compound; space group; functional; energy of formation [eV/atom]; observed
ZnTe; F-43m; r2SCAN+rVV10; -0.53; formation enthalpy -28.1 kcal/mol, or -0.609 eV/atom (298 K)
Mg5Se4S; I-4, tetragonal; r2SCAN; -1.50; -
Sr3CaTi4O12; C2, monoclinic; r2SCAN; -3.46; -
CoFe2O4; Imma; r2SCAN+U; -1.60; CoFe2O4 (Fd-3m): formation enthalpy -1087.8 kJ/mol
GaAlSb2; R3m, rhombohedral; r2SCAN; -0.25; -
calcium hexafluoroplumbate(IV) (CaPbF6); Fm-3m, cubic; r2SCAN; -2.90; -
RhPS; P213, cubic; r2SCAN+rVV10; -0.87; -
Fe3Ru; P-6m2, hexagonal; r2SCAN; 0.19; -
Sr2HgP2; I4/mmm; r2SCAN; -0.98; -
Ba2SeO5; Fmm2; r2SCAN; -2.07; -
Mn3Se2S4; P3m1, trigonal; HSE06; -0.55; -
Ba3Lu2O7; I4/mmm, tetragonal; r2SCAN; -3.00; -
ThNi2Ge2; I4/mmm; r2SCAN; -0.72; -
Ti2Mn4Al3; I4/mmm, tetragonal; r2SCAN; -0.26; -
CuBe4Al; F-43m, cubic; r2SCAN; -0.09; -
Na2CoGaO4; P21; HSE06; -1.69; -
Y2ZrMoO8; I-4, tetragonal; r2SCAN; -3.33; -
vanadium trifluoride (VF3); R-3c, rhombohedral; HSE06; -3.38; formation enthalpy -1263 kJ/mol (quoted experimental enthalpy)
CdIn2SiAs4; I-4, tetragonal; r2SCAN; -0.28; -
LiMoN2; R3m; r2SCAN; -0.62; LiMoN2 (R3): formation enthalpy -390 kJ/mol (high-temperature calorimetry)
KSbB2O6; Cc; r2SCAN; -2.21; -
TiV3O9; Cc, monoclinic; r2SCAN+U; -2.53; -
andalusite (Al2SiO5); -; r2SCAN; -3.21; formation enthalpy -3.358 eV/atom (298 K, NIST-JANAF thermochemical tables)
PbS3; Aea2, orthorhombic; r2SCAN+rVV10; -0.27; -
CaV3O8; C2/m, monoclinic; HSE06; -2.65; -
KCrV2O7; P2/c, monoclinic; HSE06; -2.38; -
Mg2Rh; I4/mmm; optB86b-vdW; -0.39; -
OsAsTe; P21/c, monoclinic; r2SCAN; -0.13; -
YCoGa3Ge; I4mm, tetragonal; r2SCAN; -0.48; -
Na8Al6Si6O25; R3, rhombohedral; HSE06; -2.74; -
eta2-CuAl; C2/m; r2SCAN; -0.24; formation enthalpy -39.9 kJ/mol (η2)
Ag2HgGeSe4; P1, triclinic; r2SCAN+rVV10; -0.23; -